Simulation summary

Formula, Symmetry, System, experiment, Functional, Result
CaC2-I, I4/mmm, -, CaC2 (P-1): volume = 16.32 Å³/atom (diffraction), MACE-MPA-0 (machine-learned potential), mean atomic volume 16.4 A^3/atom
BeZnSeTe, R3m, -, -, LDA, theoretical Eg (direct) 1.447 eV
rocksalt CsCl, Fm-3m, -, "CsCl (CsCl structure, Pm-3m): Debye temperature = 159 K (298 K, from elastic constants, from room-temperature elastic constants); CsCl (CsCl type, Pm-3m): longitudinal speed of sound = 2.82 km/s (286 K, Hill average from single-crystal constants, ultrasonic pulse), transverse speed of sound = 1.576 km/s (293 K, Hill average from single-crystal constants, ultrasonic pulse); CsCl (Pm-3m): Poisson's ratio = 0.264 (isotropic value compiled from measured elastic data)", PBE, νH 0.288; polycrystalline longitudinal sound velocity 2.538 km s⁻¹; polycrystalline transverse sound velocity 1.385 km s⁻¹; Debye temperature from elastic wave velocities 130.1 K
full-Heusler YPd2Pb, -, -, a = 6.74 Å (powder X-ray diffraction), PBEsol, density 10.84 g/cc; mean NN distance 2.937 angstrom; unit-cell parameter a 6.782 angstrom; mean bond length between the Pb site and its 8 nearest neighbours 2.937 angstrom
zinc-blende CdTe, F-43m, +3.6% biaxial strain in the (001) plane, unstrained CdTe (F-43m): electron mass = 0.11 m_e (298 K), PBEsol, electron band mass 0.05 m0
B1 SrSe, -, pressure: 2 GPa, SrSe (Fm-3m) at ambient pressure: volume = 30.23 Å³/atom (diffraction), PBEsol, mean atomic volume 28.5 A^3/atom
zincblende GaP, -, -, "C44 = 71.6 GPa (293 K), Poisson's ratio = 0.307 (zincblende), Vickers hardness = 9.4 GPa (50 g load), longitudinal speed of sound = 6.32 km/s (298 K), transverse speed of sound = 3.75 km/s, Debye temperature = 446 K (300 K)", PBEsol, C44 67.52 GPa; νH 0.243; Vickers hardness HV from an empirical formula 8.020 GPa; polycrystalline longitudinal sound velocity 6.131 km s⁻¹; polycrystalline transverse sound velocity 3.570 km s⁻¹; Debye temperature from elastic wave velocities 433.9 K
VRuSi, F-43m, -, -, PBEsol, DOS within ~0.2 eV of EF 1.482 states/eV per atom; mean carrier speed at the Fermi energy 2.313 10⁵ m/s; arithmetic mean of the Voigt and Reuss shear moduli 37.74 GPa; Young's modulus (Voigt–Reuss–Hill average) 106.5 GPa; C11 236.8 GPa; C12 179.1 GPa